Tl4ZrS4 (P-1): calculated and measured properties

Volume
- lab: 26.31 Å³/atom (296 K, diffraction)
- calculated, r2SCAN+rVV10: 26.33 Å³/atom